formula & space group & case & functional & remark & highest phonon wavenumber at q = 0 (without LO–TO splitting) [cm-1] & measured \\
\hline
KI & P63/mmc & at 2 GPa & MACE-MPA-0 (machine-learned potential) & without LO-TO splitting & 151 & KI (Fm-3m): highest zone-centre phonon 101 cm⁻¹ (film, far-infrared transmission) \\
ZB InP & - & - & DFT-PBEsol & without LO-TO splitting & 296 & highest zone-centre phonon 306.9 cm⁻¹ (zinc blende (B3), confocal micro-Raman) \\
BaCl$_{2}$ & P$\bar{6}$2m, no. 189 & uniaxial strain ε = -1% along [0001] & DFT-PBEsol & without LO-TO splitting & 221 & - \\
PdNi2Si3 & P4mm & - & MACE-MPA-0 (machine-learned potential) & without LO-TO splitting & 351 & - \\
Fe2Co3Ni3 & Pmmm & - & SevenNet-0 (machine-learned potential) & without LO-TO splitting & 261 & - \\
CdZnS$_{2}$ & P3m1, no. 156 & -3% biaxial strain parallel to (11$\bar{2}$0) & Stillinger-Weber (force field) & without LO-TO splitting & 484 & - \\
CoCu & P4/nmm, no. 129 & - & EAM (force field) & without LO-TO splitting & 300 & - \\
FeCo$_{3}$Ni & Cm, no. 8 & - & EAM (force field) & without LO-TO splitting & 294 & - \\